DFT results

rutile IrO₂, -3% strain applied along the [110] axis by r2SCAN+SOC -> density of states within about 0.2 eV of the Fermi energy 0.439 states/eV per atom, energy relative to the unstrained structure 14.93 meV/atom, axial stress under uniaxial loading (tensile positive) -15.39 GPa
MoHfCN [I4̄m2] by MS2 (remark: doubtful: it includes the strain energy of another functional's geometry) -> ΔEf -0.72 eV/atom
MgZnSi₂N₄ [Pc], under 20 GPa by r2SCAN+rVV10 -> atomic volume 9.6 Å3/atom
α′-CoFe, uniaxial ε_[110] = -3%, ε⊥ = 0 by CHGNet 0.3.0 (machine-learned potential) -> min. optical phonon freq. at Γ (imag. as negative) 176.5 cm⁻¹
GaAlP₂ [P4̄m2] by DFT (r2SCAN) -> atomic volume 20.4 Å3/atom
Hf₂ZrGeSi₂N₈ [C2], +2% strain applied along the [010] axis by DFT (PBEsol) (remark: doubtful) -> mh* (harmonic average over directions) 1.901 m_0
Mg2Zn5O7 [R3m], at 12 GPa by DFT (PBEsol) -> atomic volume 11.0 Å3/atom
CdAs₂ [I4₁22] by PW91 -> theoretical Eg (direct) 0.808 eV
BiGaO₂Te [I4mm] by DFT (PBE) -> theoretical bandgap energy 0.00 eV
MgZn4S5 [R3m], -3% biaxial strain in the (0001) plane by DFT (PBEsol) -> strain perpendicular to the (0001) plane 2.041 %
Sn₂GeSiO₈ [Cmm2] by DFT (PBEsol) -> ΔEf -1.97 eV/atom
SnV₄Ge₅ [I4̄], constrained to the SnSi₄Ge₅ lattice by DFT-LDA -> density of states within about 0.2 eV of the Fermi energy 0.731 states/eV per atom
W [Im-3m] by SCAN (remark: doubtful) -> density of states within about 0.2 eV of the Fermi energy 0.405 states/eV per atom
RhCo [R3̄m] by DFT-LDA (remark: doubtful) -> ΔEf 0.10 eV/atom
RbMg3MnF9 [P-6c2] by PBE+U -> magnetic moment 0.36 Bohr magnetons per atom
CdHgSTe [R3m], at 1.5 GPa by DFT (r2SCAN) -> atomic volume 29.5 Å3/atom
VZr₂S₃Se₃ [P3m1] by vdW-DF-cx -> density of states within about 0.2 eV of the Fermi energy 0.262 states/eV per atom, near-EF spin polarization 63.97 %, maximum local spin moment 1.310 μB
TiNbC₂ [P4/mmm] by DFT (PBEsol) (remark: doubtful: it includes the strain energy of another functional's geometry) -> ΔEf -0.80 eV/atom
GaInN₂ [P4̄m2] by DFT (r2SCAN) -> atomic volume 13.4 Å3/atom
α-quartz SiO2 [P3221] by DFT (r2SCAN) (remark: doubtful: it includes the strain energy of another functional's geometry) -> E − E(P41212) -8.71 meV/atom
HfWVC₃ [P3̄m1], P3̄m1-ordered, unlike-pair fraction 33% by PET-OMat-S (machine-learned potential) -> Hill-averaged shear modulus GH 177.8 GPa, isotropic Young's modulus in the Voigt–Reuss–Hill (VRH) scheme 442.3 GPa, largest normal-mode wavenumber at the simulation cell's Brillouin-zone center 700.4 cm⁻¹, E − E(P3m1 ordering) 5.278 meV/atom
Cd₄Mn₂Se₃Te₃ [Pm], -2.4% isotropic strain within the (001) plane by DFT (PBE) -> atomic volume 30.6 Å3/atom
Ba₃Ti₂O₇ [Fmm2] by MACE-MPA-0+D3(BJ) (machine-learned potential) -> atomic volume 14.5 Å3/atom
Fe5Co2Ni3 [P2/m], +2% uniaxial strain along [010] by DFT (PBE) -> theoretical bandgap energy 0.00 eV
WPdSi [Cm], constrained to the WGeSi lattice by revTPSS -> density of states within about 0.4 eV of the Fermi energy 0.585 states/eV per atom
Mg₃Na₂P₂S [P4/mmm], -0.8% isotropic strain within the (001) plane by SevenNet-0 (machine-learned potential) -> min. optical phonon freq. at Γ (imag. as negative) 42.10 cm⁻¹
rocksalt MgS [Fm3̄m] by PBEsol+D3(BJ)-ATM -> atomic volume 16.9 Å3/atom [experimental value: volume 17.61 Å³/atom (diffraction)]
CdSnSe2 [R-3m], on the lattice of PbSnSe2 by r2SCAN+rVV10 -> theoretical bandgap energy 0.39 eV
InLiO [P4/mmm] by DFT-LDA (remark: without LO-TO splitting) -> highest-frequency Γ mode without LO–TO splitting 389 cm⁻¹
Y2Co2AlAs [P4mm], on the lattice of La2Co2AlAs by DFT (PBE) -> magnetic moment 0.17 Bohr magnetons per atom
MgCdPb₂O₄ [I4mm], -0.8% isotropic strain within the (001) plane by rVV10 -> energy relative to the unstrained structure 1.051 meV/atom, mean in-plane stress (negative in compression) -1.147 GPa
Ge₂Si₃ [Imm2] by DFT-LDA -> atomic volume 20.4 Å3/atom